Simulation summary

* Na2BiSbO6 (space group R3), +2% biaxial strain in the (0001) plane, other dimensions held: HSE06@PBE calculated energy gap 2.56 eV
* Fe6GaBi (space group P-6m2), spins ferromagnetic: PW91 calculated energy gap 0.00 eV
* KLaSn2O6 (space group P4/mmm), +0.8% biaxial strain in the (001) plane: vdW-DF-cx calculated energy gap 1.38 eV
* HfWO5 (space group Pmn21): PBE0@PBE calculated energy gap 2.97 eV
* AgInSTe (space group C2), C2 order: GGA-PBE (remark: doubtful: the gap is so narrow that the bands may be crossed or inverted) calculated energy gap 0.05 eV
* ZrNbN2 (space group P-6m2), -1.5% biaxial strain in the (0001) plane: GGA-PBE calculated energy gap 0.00 eV
* CoAl5 (space group R-3c), on the lattice of MoAl5: r²SCAN calculated energy gap 0.00 eV
* zinc-blende InP (space group F-43m), +2% biaxial strain in the (001) plane, other dimensions held: GGA-PBEsol calculated energy gap 0.32 eV [expt.: unstrained InP (zincblende, F-43m): band gap = 1.34 eV (300 K, direct)]
* Tl3AsSe3 (space group R3m), at 2 GPa: WC calculated energy gap 0.00 eV [expt.: Tl3AsSe3 (R3m) at ambient pressure: band gap = 1.3 eV]
* CuAlTi2O6 (space group R3), +2.4% biaxial strain in the (0001) plane: AM05 calculated energy gap 1.02 eV
* Zn2GeSiN4 (space group P21): HSE06@PBE calculated energy gap 3.94 eV
* spinel ZnGa2O4, +2.4% uniaxial strain along [111]: r²SCAN calculated energy gap 3.02 eV
* Sn3Si2GeO12 (space group P2), at 5 GPa: HSE06@PBE calculated energy gap 3.72 eV
* InGa3Se2S2 (space group P3m1), at 3 GPa: HSE06@PBE calculated energy gap 1.66 eV
* LiInTe2 (space group R3m), +2% biaxial strain in the (0001) plane: optB88-vdW calculated energy gap 0.00 eV [expt.: unstrained LiInTe2 (tetragonal, I-42d): band gap = 1.5 eV (direct)]
* rutile GeO2 (space group P42/mnm): HSE calculated energy gap 3.54 eV [expt.: band gap = 4.6 eV (rutile)]
* C, atomically thin sheet, -1.2% biaxial strain in its plane: HSE calculated energy gap 0.00 eV
* MgGeN2 (space group R3m), -2% biaxial strain in the (0001) plane: GGA-PBE calculated energy gap 0.30 eV [expt.: MgGeN2 (Pna21): band gap = 4.28 eV (film, optical transmittance)]
* Ba3Mn2O8 (space group R-3m): HSE calculated energy gap 3.23 eV
* PbSe, atomically thin sheet: HSEsol calculated energy gap 1.76 eV
* HfNb3N4 (space group Pmm2), -0.75% biaxial strain in the (010) plane: GGA-PBEsol calculated energy gap 0.00 eV
* laurite (RuS2): HSE calculated energy gap 1.59 eV [expt.: band gap = 1.38 eV]
* Ru3Ir (space group Pmm2), +4.5% biaxial strain in the (001) plane: revTPSS calculated energy gap 0.00 eV
* hexagonal BN, +2.4% uniaxial strain along [11-20]: rev-vdW-DF2 calculated energy gap 3.41 eV [expt.: unstrained BN (hexagonal (hBN), P63/mmc): optical gap = 5.9 eV (electron energy loss spectroscopy)]
* SrAl2TiO6 (space group R32): r²SCAN calculated energy gap 2.14 eV
* TiGeO4 (space group F-43m): GGA-PBE calculated energy gap 4.29 eV
* ZrHfO4 (space group P4/mmm): HSEsol calculated energy gap 4.97 eV
* ScTi2FeO6 (space group R3): GGA-PBE calculated energy gap 0.00 eV
* KBe2BO3F2 (space group R32), +1.6% uniaxial strain along [11-20], other dimensions held: HSE06@PBE calculated energy gap 7.98 eV [expt.: unstrained KBe2BO3F2 (R32): optical gap = 8.43 eV (UV absorption edge)]
* Mg3SnSi2N6 (space group P31m): HSE06@PBE calculated energy gap 1.65 eV
* rutile SnO2 (space group P42/mnm), +0.75% uniaxial strain along [100]: HSE calculated energy gap 2.82 eV [expt.: SnO2 (P42/mnm): band gap = 3.6 eV (n-type)]
* InGaN2 (space group P3m1), +1.5% uniaxial strain along [1-100]: HSE06@PBE calculated energy gap 1.29 eV [expt.: In0.5Ga0.5N (alloy, wurtzite, P63mc): band gap = 1.75 eV (film, 295 K, optical absorption)]